How well do first-principles methods describe rutile NiF2?

Grüneisen parameter at 300 K
- calculated, r²SCAN+U, quasi-harmonic to first order: 0.89
- measured: 0.88
- measured: 0.883 (rutile, 300 K, thermodynamic, from Hill average bulk modulus, ultrasonic pulse)

Poisson's ratio
- calculated, rev-vdW-DF2: 0.353
- calculated, DFT-LDA: 0.372
- calculated, DFT (PBE): 0.333
- calculated, HSE06 hybrid DFT: 0.326
- calculated, r²SCAN+U: 0.34
- calculated, r²SCAN+D3: 0.359
- calculated, optB86b-vdW: 0.362
- calculated, r2SCAN meta-GGA: 0.352
- calculated, DFT (PBEsol): 0.349
- calculated, r²SCAN0: 0.338
- calculated, CHGNet 0.3.0 (machine-learned potential): 0.36
- calculated, PBE0: 0.327
- calculated, vdW-DF3-opt2: 0.361
- calculated, RPBE: 0.313
- measured: 0.331 (rutile, 300 K, Hill average from single-crystal elastic constants, ultrasonic pulse)

C12
- calculated, HSE06 hybrid DFT: 105 GPa
- calculated, r2SCAN meta-GGA: 120 GPa
- calculated, PBE0: 106 GPa
- calculated, DFT (PBE): 96.5 GPa
- calculated, vdW-DF2: 97.3 GPa
- calculated, optB86b-vdW: 116 GPa
- calculated, DFT-LDA: 142 GPa
- calculated, r²SCAN+D4: 125 GPa
- calculated, r²SCAN+U: 118 GPa
- calculated, r²SCANh: 121 GPa
- calculated, DFT (PBEsol): 115 GPa
- calculated, r²SCAN+D3: 126 GPa
- calculated, BLYP: 88.8 GPa
- calculated, HSEsol: 120 GPa
- measured: 110.4 GPa (300 K, ultrasonic pulse superposition)